Calculated properties

At the DFT-LDA level, rock-salt SrTe in Fm-3m (+1.2% biaxial strain in the (111) plane) shows a calculated smallest direct gap of 2.213 eV. When unstrained SrTe (Fm-3m) is measured, the smallest direct gap is 3.6 eV (optical spectroscopy).
According to r2SCAN meta-GGA, InGa2PSb2 in I-4m2 (at the lattice parameters of InGa2PAs2) has a mean NN distance of 2.441 Å and an average nearest-neighbor distance at the 4-coordinate Sb site of 2.571 Å.
At the DFT (PBEsol) level, tetragonal YC2 in I4/mmm shows a D(E) averaged from about 0.2 eV below to about 0.2 eV above EF of 0.249 states/eV per atom, an avg. Fermi velocity vF of 9.505 10⁵ m/s, a Drude plasma energy ħω_p averaged over directions of 7.084 eV, a ħω_p,ab of 6.619 eV, an intraband plasma frequency ωp (E ∥ c) of 7.933 eV and an orientationally averaged ρλ figure of merit of 10.13 10⁻¹⁶ Ω m².
According to DFT-LDA, half-Heusler ScAuSn in F-43m has a cell volume per atom of 21 A^3/atom. Measurements on it find a volume of 22.04 Å³/atom (diffraction).
According to WC, RhNiAg2 in P4/mmm has a D(E) averaged from about 0.2 eV below to about 0.2 eV above EF of 1.305 states/eV per atom, an avg. Fermi velocity vF of 2.790 10⁵ m/s, a degree of spin polarisation around EF of -50.37 % and a maximum atom-resolved spin moment of 0.570 μB.
According to DFT (PBEsol), YAuSn in P63mc has a volumetric mass density of 9.822 g cm⁻³, a mean NN distance of 2.842 Å, a lattice parameter a of 4.641 Å, a c of 7.334 Å and an average nearest-neighbor distance at the 3-coordinate Sn site of 2.778 Å. Experiment gives it a = 4.636 Å (X-ray diffraction).
At the DFT (PBEsol) level, AlBN2 in R3m ([0001] axis strained uniaxially by -0.5%) shows a cell volume per atom of 8 A^3/atom.
According to DFT-LDA, AgSn in I41/amd has a cell volume per atom of 20 A^3/atom.
According to r2SCAN meta-GGA, ZrW3N4 in Pm-3m has a B0 of 344 GPa.
At the PET-OMAD-S (machine-learned potential) level, Al3N2P in P3m1 (remark: without LO-TO splitting) shows a highest-frequency Γ mode without LO–TO splitting of 716 cm^-1.
According to HSE06+D3(BJ), CaGaSiH in P3m1 has a calculated bandgap of 0.6 eV.
According to r2SCAN meta-GGA, NiB (nickel monoboride) in Cmcm has a lowest zone-center optical phonon frequency (negative if imaginary) of 204.4 cm^-1.
According to DFT (PBEsol), gamma-titanium aluminide (biaxially strained by -1.5% in the (001) plane) has a lattice parameter a of 2.752 Å, a c of 4.103 Å, a volumetric mass density of 3.999 g cm⁻³, a mean NN distance of 2.752 Å, a minimum distance from Al to its nearest neighbors of 2.752 Å and a longest Al–X distance (X = first-shell neighbor) of 2.828 Å. In the lab, TiAl (tetragonal P4/mmm) shows a = 2.831, c = 4.067 Å (phase in multiphase Ta-doped Ti-Al alloy, XRD Rietveld refinement). In the lab, unstrained TiAl (L1_0, P4/mmm) shows a density of 3.89 g/cm³.
According to PET-OMat-S (machine-learned potential), zinc-blende aluminum phosphide (biaxially strained by +1% in the (001) plane) has a mean phonon thermal conductivity κph at a temperature of 300 K of 86.67 W/mK, a κph(300 K) perpendicular to the c axis of 87.38 W/mK, a c-axis component of the lattice thermal conductivity tensor at 300 K of 85.26 W/mK and a directionally averaged lattice thermal conductivity at 300 K without isotope scattering of 86.67 W/mK. When unstrained AlP (F-43m) is measured, the thermal conductivity is 0.9 W/(cm K), or 90 W/(m K) (300 K). When unstrained AlP (zincblende, F-43m) is measured, the thermal conductivity is 90 W/(m K) (298 K).
At the DFT (PBEsol) level, fluorite-type cobalt disilicide ([110] axis strained uniaxially by +2%) shows a cell volume per atom of 13 A^3/atom. In the lab, unstrained CoSi2 (Fm-3m) shows a volume of 12.87 Å³/atom (diffraction).
At the DFT (PBEsol) level, cristobalite-like GeSe2 in I-42d shows an electron band mass of 0.55 m_e.
According to WC, LiF (lithium fluoride) in Fm-3m (under 6 GPa pressure) has an electron band mass of 0.91 m_e.
At the r2SCAN meta-GGA level, rock-salt YSe in Fm-3m (-1% biaxial strain in the (001) plane) shows a ρ0λ within the basal plane of 10.58 10⁻¹⁶ Ω m², a ρλ along the c-axis of 10.81 10⁻¹⁶ Ω m², an energy relative to the unstrained structure of 3.564 meV/atom and a mean biaxial stress (tension positive) of -2.448 GPa.
At the DFT (PBE) level, hexagonal tungsten carbide in P-6m2 ([0001] axis strained uniaxially by +2.4%) shows a cell volume per atom of 11 A^3/atom. When unstrained WC (P-6m2) is measured, the volume is 10.32 Å³/atom (diffraction).
At the MACE-MPA-0 (machine-learned potential) level, zinc-blende cadmium sulfide (biaxially strained by -1% in the (111) plane) shows a cell volume per atom of 26 A^3/atom. Experimentally, unstrained CdS (F-43m) has a volume of 24.81 Å³/atom (diffraction).
According to DFT (PBEsol), B3 beryllium telluride (under 6 GPa pressure) has a calculated smallest direct gap of 3.505 eV. In experiments on BeTe (zinc blende, F-43m) at ambient pressure, the smallest direct gap is 4.1 eV (300 K, optical reflection).
At the DFT (PBE) level, H-phase Ti2AlC (biaxially strained by +1.5% in the (0001) plane) shows a D(E) averaged from about 0.2 eV below to about 0.2 eV above EF of 0.348 states/eV per atom, an energy relative to the unstrained structure of 6.179 meV/atom and a mean biaxial stress (tension positive) of 4.780 GPa.
According to DFT (PBEsol), AlSb (aluminum antimonide) in F-43m (remark: without LO-TO splitting) has a highest-frequency Γ mode without LO–TO splitting of 312 cm^-1. Experimentally, it has a highest zone-centre phonon of 319 cm⁻¹ (infrared reststrahlen reflectivity).
At the MACE-MPA-0 (machine-learned potential) level, TiTaW2 in P4mm shows a stiffness matrix element C44 of 59.65 GPa, a Poisson's ratio (Voigt–Reuss–Hill average) of 0.326, a polycrystalline longitudinal sound velocity of 4.395 km/s, a shear sound speed (polycrystalline) of 2.235 km/s and a θD from elastic constants of 291.4 K.
According to DFT (PBEsol), wurtzite zinc sulfide (remark: without LO-TO splitting) has a highest-frequency Γ mode without LO–TO splitting of 338 cm^-1. Measurements on ZnS (F-43m) find a highest zone-centre phonon of 278 cm⁻¹ (at 16 K, by Raman scattering).
According to AM05, HfSnS4 in I-4 has a calculated bandgap of 1.3 eV.
According to MACE-MPA-0+D3(BJ) (machine-learned potential), GeSiC2 in P-6m2 (shear strain of +1.5% between the [11-20] and [0001] directions) (remark: doubtful: it relaxed to a cell whose proportions differ from the given one's by over 8%) has an energy relative to the unstrained structure of -0.022 meV/atom and a shearing stress (τ) of -0.027 GPa.
At the DFT (PBEsol) level, CaB6 (calcium hexaboride) in Pm-3m (remark: without LO-TO splitting) shows a highest-frequency Γ mode without LO–TO splitting of 1306 cm^-1. Measurements on CaB6 (Pm-3m) find a highest zone-centre phonon of 1279 cm⁻¹ (powder, Raman at ambient pressure).
According to DFT (PBEsol), W5Ti3 in R32 has a stiffness matrix element C33 of 274.8 GPa, a stiffness matrix element C44 of 66.35 GPa, a Poisson's ratio (Voigt–Reuss–Hill average) of 0.403, a polycrystalline longitudinal sound velocity of 4.611 km/s, a shear sound speed (polycrystalline) of 1.858 km/s and a θD from elastic constants of 249.4 K.
At the DFT (PBEsol) level, TiW2Al in P4/mmm shows an orientationally averaged ρλ figure of merit of 9.886 10⁻¹⁶ Ω m², a ρ0λ within the basal plane of 17.21 10⁻¹⁶ Ω m², a ρλ along the c-axis of 5.341 10⁻¹⁶ Ω m², a Poisson's ratio (Voigt–Reuss–Hill average) of 0.305, a polycrystalline longitudinal sound velocity of 5.071 km/s and a shear sound speed (polycrystalline) of 2.686 km/s.
At the PET-OMAD-S (machine-learned potential) level, bcc niobium (under 6 GPa pressure) shows a polycrystalline longitudinal sound velocity of 4.703 km/s, a shear sound speed (polycrystalline) of 1.665 km/s and a θD from elastic constants of 219.6 K. As measured, Nb (Im-3m) at ambient pressure has a longitudinal speed of sound of 4.92 km/s (polycrystal, 293 K), a transverse speed of sound of 2.076 km/s (298 K, quasi-isotropic) and a Debye temperature of 275 K (low-temperature value).
According to DFT-LDA, AlBP2 in P-4m2 ((110) plane strained biaxially by -2.25%, remaining dimensions unchanged) has an energy relative to the unstrained structure of 14.61 meV/atom and a mean biaxial stress (tension positive) of -7.087 GPa.